Calculated properties

| formula | symmetry | functional | compression modulus [GPa] | measured |
|---|---|---|---|---|
| ZnO | P42/mnm | PET-MAD-S 1.6 (machine-learned potential) | 138 | ZnO (zincite, P63mc): bulk modulus = 139.4 GPa (polycrystal, 298 K, adiabatic, 99% dense, ultrasonic interferometry) |
| MoTe2 | Pa-3 | DFT (PBE) | 82 | MoTe2 (P63/mmc): bulk modulus = 39.4 GPa (by x-ray diffraction under pressure, on a powder) |